DFT results

Compound  Space group  Functional  Volume [Å³/atom]  experiment
intermetallic Ti3Bi  No. 223  DFT (r2SCAN)  19  -
Cs2AgHgCl5  Cmc21  r2SCAN+rVV10  31  -
K3ReO2C4N4  No. 2  DFT (r2SCAN)  19  volume 19.01 Å³/atom (diffraction)
MnHfSe3 (manganese hafnium selenide)  No. 40  r2SCAN+rVV10  24  -